## KSnP (P63/mmc)
DFT-LDA results
density of states within about 0.2 eV of the Fermi level: 0.530 states/eV per atom

## VTa2C3 (P-3m1)
r2SCAN meta-GGA results
density of states within about 0.2 eV of the Fermi level: 0.401 states/eV per atom

## Na (Im-3m)
r2SCAN meta-GGA results
density of states within about 0.2 eV of the Fermi level: 0.443 states/eV per atom
mean Fermi velocity: 11.20 10⁵ m/s
shear modulus (Hill average): 2.88 GPa
Young's modulus (Hill average): 7.69 GPa
elastic constant C11: 8.80 GPa
elastic constant C12: 7.19 GPa
experiment: shear modulus = 2.1 GPa (Voigt-Reuss-Hill average of measured elastic constants), Young's modulus = 6.8 GPa (bcc), C11 = 7.39 GPa (cubic, single crystal, 299 K), C12 = 6.22 GPa (single crystal, 299 K, low reliability)

## HfZrBSi (P4/mmm)
DFT-LDA results
density of states within about 0.2 eV of the Fermi level: 0.380 states/eV per atom
mean Fermi velocity: 6.832 10⁵ m/s

## C54 titanium disilicide (Fddd), -1.5% axial strain in the [010] direction
DFT-LDA results
density of states within about 0.2 eV of the Fermi level: 0.351 states/eV per atom
energy relative to the unstrained cell: 3.498 meV/atom
uniaxial stress, positive in tension: -5.488 GPa

## gamma titanium aluminide, under 2 GPa pressure
GGA-PBEsol results
density of states within about 0.2 eV of the Fermi level: 0.897 states/eV per atom
mean Fermi velocity: 3.711 10⁵ m/s
Drude plasma energy (mean over directions): 4.973 eV
Drude plasma energy (in the basal plane): 5.146 eV
Drude plasma energy (along c): 4.606 eV
resistivity times mean free path, ρλ (mean over directions): 8.538 10⁻¹⁶ Ω m²

## AgCuRu (P3m1), keeping the AgCuAl lattice
GGA-PBEsol results
density of states within about 0.2 eV of the Fermi level: 1.050 states/eV per atom
mean Fermi velocity: 3.659 10⁵ m/s
Drude plasma energy (mean over directions): 5.831 eV
Drude plasma energy (in the basal plane): 6.203 eV
Drude plasma energy (along c): 5.005 eV
resistivity times mean free path, ρλ (mean over directions): 6.898 10⁻¹⁶ Ω m²

## LiCo$_2$Ge (Fm$\bar{3}$m)
LDA (VWN) results
density of states within about 0.2 eV of the Fermi level: 0.650 states/eV per atom
mean Fermi velocity: 3.488 10⁵ m/s